With r²SCAN+rVV10, we obtain for Ca3MgSe4 (space group P4/mmm, tetragonal) a mean atomic volume of 24.5 Å³ per atom.
Calculations on LaPaTe4 (space group R-3m, rhombohedral) with r²SCANh yield a mean atomic volume of 35.0 Å³ per atom.
With r²SCANh, we obtain for ordered Mg0.6Hg0.4Se (space group C2, monoclinic) a mean atomic volume of 27.3 Å³ per atom.
With r2SCAN meta-GGA, we obtain for O2RbSc (space group R-3m, rhombohedral) a mean atomic volume of 14.7 Å³ per atom. Experimentally, O2RbSc (P63/mmc) has a volume of 14.63 Å³/atom (diffraction).
With r2SCAN meta-GGA, we obtain for Al3B2Ru4 (space group P4/mmm, tetragonal) a mean atomic volume of 11.7 Å³ per atom.
With r2SCAN meta-GGA, we obtain for double perovskite Ba2InNbO6 a mean atomic volume of 14.3 Å³ per atom.
Calculations on InLa4Sb2 (space group I-42d, tetragonal) with r²SCAN+rVV10 yield a mean atomic volume of 32.9 Å³ per atom.
With optB86b-vdW, we obtain for As2Bi2S3 (space group R-3m, rhombohedral) a mean atomic volume of 24.6 Å³ per atom.
With r2SCAN meta-GGA, we obtain for CdPtSc4 (space group F-43m, cubic) a mean atomic volume of 21.9 Å³ per atom.
With r2SCAN meta-GGA, we obtain for As2LuNi4 (space group P42/mnm, tetragonal) a mean atomic volume of 13.5 Å³ per atom.
Calculations on Ba3GeO4 (space group Pmn21, orthorhombic) with r2SCAN meta-GGA yield a mean atomic volume of 20.4 Å³ per atom.
With r²SCANh, we obtain for tetragonal MoO4Sr a mean atomic volume of 14.6 Å³ per atom. As measured, MoO4Sr (I41/a) has a volume of 14.59 Å³/atom (diffraction).
Calculations on Cu4Ho3Sn4 (space group C2/m, monoclinic) with r2SCAN meta-GGA yield a mean atomic volume of 20.2 Å³ per atom.
With r²SCAN+U, we obtain for Cr2O4Zn (space group Fd-3m, cubic) a mean atomic volume of 10.3 Å³ per atom. When it is measured, the volume is 10.32 Å³/atom (298 K, diffraction).
With r²SCAN+rVV10, we obtain for GeHfS3 (space group Pnma, orthorhombic) a mean atomic volume of 23.0 Å³ per atom.
With HSE06 hybrid DFT, we obtain for AgKTe2Zn (space group I-4m2, tetragonal) a mean atomic volume of 29.9 Å³ per atom.
With r2SCAN meta-GGA, we obtain for NPr2 (space group P-3m1, trigonal) a mean atomic volume of 25.5 Å³ per atom.
With r2SCAN meta-GGA, we obtain for Al16Hf6Os7 (space group Fm-3m, cubic) a mean atomic volume of 15.9 Å³ per atom.
Calculations on GaHf3N2 (space group P63/mmc, hexagonal) with r2SCAN meta-GGA yield a mean atomic volume of 14.1 Å³ per atom.
With r²SCAN+rVV10, we obtain for S4Sb2Sr3Te2 (space group R-3m, rhombohedral) a mean atomic volume of 28.6 Å³ per atom.
With r²SCAN+rVV10, we obtain for Be4CdTe5 (space group I-4, tetragonal) a mean atomic volume of 24.4 Å³ per atom.
With r²SCAN+rVV10, we obtain for ZnAl4As4Se (space group R3m) a mean atomic volume of 22.7 Å³ per atom.
Calculations on BLiO3Zn (space group Cc, monoclinic) with r²SCANh yield a mean atomic volume of 9.7 Å³ per atom.
With r²SCAN+U, we obtain for MgNi2O4 (space group I41/amd, tetragonal) a mean atomic volume of 10.0 Å³ per atom.